Calculated properties

When wurtzite CdTe is calculated with vdW-DF-cx, the theoretical band gap is 0.71 eV. When CdTe (P63mc) is measured, the band gap is 1.47 eV (film, UV-Vis absorption).
We ran HISS on the (100) surface of Mn4GaAl (space group Cmmm) (3.9 Å film) and found that its theoretical band gap is 0.00 eV.